When Nb2TaMo [Cmm2] is calculated with MS-PBEl, the electronic DOS in a window of about ±0.2 eV centered on the Fermi energy is 1.017 states/eV per atom and the mean Fermi speed is 5.011 10⁵ m/s.

We ran r2SCAN+rVV10 on Al2Zn2Ca [I4/mmm, tetragonal] and found that its electronic DOS in a window of about ±0.2 eV centered on the Fermi energy is 0.329 states/eV per atom.

We ran WC on L12 LaSn3 [Pm-3m] (remark: doubtful) and found that its electronic DOS in a window of about ±0.2 eV centered on the Fermi energy is 0.582 states/eV per atom.

We ran r2SCAN meta-GGA on Lu3AsS2 [P-3m1] and found that its electronic DOS in a window of about ±0.2 eV centered on the Fermi energy is 0.332 states/eV per atom, its orientationally averaged unscreened plasma frequency is 5.249 eV, its ħω_p,ab is 5.410 eV, its free-carrier plasma energy in the c direction is 4.911 eV, its direction-averaged ρλ is 15.04 10⁻¹⁶ Ω m² and its (ρλ)_ab is 13.96 10⁻¹⁶ Ω m².

We ran TASK on Sc2TiGaC [P4/mmm] and found that its electronic DOS in a window of about ±0.2 eV centered on the Fermi energy is 0.419 states/eV per atom.

We ran vdW-DF-C09 on CdPt5P [P4/mmm] and found that its electronic DOS in a window of about ±0.2 eV centered on the Fermi energy is 0.447 states/eV per atom.

We ran DFT (PBEsol) on Os2Ca2Ge2C [C2/m, monoclinic] and found that its electronic DOS in a window of about ±0.2 eV centered on the Fermi energy is 0.352 states/eV per atom, its Hill shear modulus is 54.47 GPa, its isotropic Young's modulus in the Voigt–Reuss–Hill (VRH) scheme is 137.6 GPa, its VRH Poisson's ratio is 0.263, its polycrystalline longitudinal sound velocity is 4.533 km/s and its polycrystalline shear wave velocity is 2.570 km/s.

When SnCdPbTe3 [Imm2, orthorhombic] is calculated with DFT-LDA, the electronic DOS in a window of about ±0.2 eV centered on the Fermi energy is 0.201 states/eV per atom.

We ran WC on Bi2Mn2Ba [P-3m1, trigonal] (remark: not the ground state) and found that its electronic DOS in a window of about ±0.2 eV centered on the Fermi energy is 0.842 states/eV per atom, its spin polarization near the Fermi level is -58.42 % and its largest single-site spin moment (m_max) is 4.315 μ_B. When Bi2Mn2Ba (ThCr2Si2-type, I4/mmm) is measured, the ordered moment is 3.83 μB (single crystal, for Mn, 4 K, single-crystal neutron diffraction).

When rock-salt InSe (+0.75% isotropic strain within the (001) plane) is calculated with DFT (PBEsol), the electronic DOS in a window of about ±0.2 eV centered on the Fermi energy is 0.486 states/eV per atom and the mean Fermi speed is 8.658 10⁵ m/s.

We ran r2SCAN+SOC on Zn2LiRu [Fm-3m, cubic] and found that its electronic DOS in a window of about ±0.2 eV centered on the Fermi energy is 0.444 states/eV per atom.

We ran r2SCAN+rVV10 on OsGa [Pm-3m] and found that its electronic DOS in a window of about ±0.2 eV centered on the Fermi energy is 0.687 states/eV per atom and its mean Fermi speed is 6.562 10⁵ m/s.